W4S7Se (P3m1) by PBE+D3(BJ) → mean atomic volume 18 Å3/atom
BaO6SrTi2 (Amm2, No. 38) by rigid-ion Morse (force field) (remark: doubtful) → mean atomic volume 12 Å3/atom
AsB2Ga2N3 (Pmm2, No. 25), under an applied pressure of 8 GPa by rev-vdW-DF2 → mean atomic volume 12 Å3/atom
Al7Au3Lu (R-3c, No. 167), -0.5% [11-20] uniaxial strain by r²SCAN → mean atomic volume 18 Å3/atom [experiment: unstrained Al7Au3Lu (R-3c): volume 17.52 Å³/atom (diffraction)]